First-principles data

Sn2LaNaO6 (Fm-3m, cubic), pressure: 5 GPa by r2SCAN -> volume per atom 13 Å^3/atom
Zn3MgSSe3 (Pm, monoclinic), under biaxial strain of -1% in the (001) plane by MACE-MPA-0 (machine-learned potential) -> volume per atom 23 Å^3/atom
rock-salt LaSb (Fm-3m) by PBE+D4 -> volume per atom 34 Å^3/atom; vs expt.: volume = 34.17 Å³/atom (diffraction)
Bi2AgCoY2 (R3m, rhombohedral), under biaxial strain of -1% in the (0001) plane by MACE-MPA-0 (machine-learned potential) -> volume per atom 24 Å^3/atom
In2CdS4 (C2, monoclinic) by PET-OMat-S (machine-learned potential) -> volume per atom 27 Å^3/atom; vs expt.: In2CdS4 (Fd-3m): volume = 22.48 Å³/atom (diffraction)
PtHf3 (P63/mmc, hexagonal), pressure: 10 GPa by PBEsol -> volume per atom 18 Å^3/atom
osbornite (TiN), under biaxial strain of -1% in the (001) plane by PET-OMAD-S (machine-learned potential) -> volume per atom 9 Å^3/atom; vs expt.: unstrained TiN (Fm-3m): volume = 9.49 Å³/atom (diffraction)
face-centered tetragonal In, pressure: 2 GPa by PBE -> volume per atom 26 Å^3/atom; vs expt.: In (I4/mmm) at ambient pressure: volume = 25.49 Å³/atom (diffraction)
BAlNSb (Pmm2, orthorhombic) by PBE -> volume per atom 15 Å^3/atom
HfZrC2O8 (I-4m2), at 6 GPa by SevenNet-0 (machine-learned potential) -> volume per atom 9 Å^3/atom
RuSi2 (Fm-3m, cubic) by vdW-DF-cx -> volume per atom 15 Å^3/atom
Zn2Cu5O7 (C2/m, monoclinic) by PBEsol -> volume per atom 9 Å^3/atom